When Hf2Zr2SnS10 (space group C2/m, no. 12) is calculated with r2SCAN+D3(BJ), the average volume per atom is 22.7 Å³/atom.

We ran PET-OMat-S (machine-learned potential) on TiWCo6Al4 (space group Pmmm, no. 47) and found that its average volume per atom is 12.3 Å³/atom.

When TaNb3Au8 (space group Immm) is calculated with PBEsol, the average volume per atom is 16.8 Å³/atom.

When Cs4KH5 (space group R-3m) is calculated with PBEsol, the average volume per atom is 28.8 Å³/atom.

When Mn3Ge (space group P63/mmc) is calculated with PBEsol, the average volume per atom is 11.5 Å³/atom.

When Mg2LaPt2 (space group Fmmm) is calculated with SevenNet-l3i5 (machine-learned potential), the average volume per atom is 21.1 Å³/atom.

We ran r2SCAN on La4Ni5PtMn2Si8 (space group I-42m, no. 121) and found that its average volume per atom is 16.8 Å³/atom.

We ran SevenNet-0 (machine-learned potential) on Ta3WMo4Ru4Pt4 (space group Immm, no. 71) and found that its average volume per atom is 15.7 Å³/atom.

When Ta2Mo2CN (space group P-3m1) is calculated with MACE-MPA-0 (machine-learned potential), the average volume per atom is 13.1 Å³/atom.

We ran HSE06 on ordered BaSe0.8Te0.2 (space group Immm, no. 71) and found that its average volume per atom is 37.9 Å³/atom.

When Ag2GeS3 (space group Cc, no. 9) is calculated with HSE06, the average volume per atom is 22.6 Å³/atom. When Ag2GeS3 (Cmc21) is measured, the volume is 22.06 Å³/atom (diffraction).

We ran optB88-vdW on ordered LaAu2ZnAl0.5Ga0.5 (space group C222, no. 21) (remark: doubtful: it relaxed to a cell whose proportions differ from the given one's by over 8%) and found that its average volume per atom is 21.3 Å³/atom.

We ran PBEsol on LaPtGe2 (space group Cmcm) and found that its average volume per atom is 20.7 Å³/atom.

We ran PET-OMAD-S (machine-learned potential) on TaMo2 (space group Fd-3m, no. 227) and found that its average volume per atom is 16.6 Å³/atom.

We ran r2SCAN+rVV10 on FePt3Cu4 (space group P-1, no. 2) and found that its average volume per atom is 13.1 Å³/atom.

When Ba2AlSiP (space group P21/m, no. 11) is calculated with r2SCAN, the average volume per atom is 32.7 Å³/atom.

When BaZnO2 (space group Cmcm, no. 63) is calculated with PBEsol, the average volume per atom is 15.1 Å³/atom. In the lab, BaZnO2 (P3121) shows a volume of 17.00 Å³/atom (diffraction).

When CaBiSe2Br (space group C2/m, no. 12) is calculated with PET-OMat-S+D3(BJ) (machine-learned potential), the average volume per atom is 29.3 Å³/atom.

When LaRuPbSi (space group P21/m, no. 11) is calculated with r2SCAN, the average volume per atom is 22.4 Å³/atom.

We ran PBEsol on Cu2HgSnSTe3 (space group Cm, no. 8) and found that its average volume per atom is 27.2 Å³/atom.

When Pd6AlCd (space group P4/mmm, no. 123) is calculated with PBEsol, the average volume per atom is 14.9 Å³/atom.

When CrMoPt6 (space group P-6m2, no. 187) is calculated with PBEsol, the average volume per atom is 14.7 Å³/atom.

We ran rVV10 on CrCo3Te4Br4 (space group P1, no. 1) and found that its average volume per atom is 24.5 Å³/atom.

We ran PET-MAD-S 1.6 (machine-learned potential) on Au3Cu2 (space group C2/m, no. 12) and found that its average volume per atom is 15.4 Å³/atom.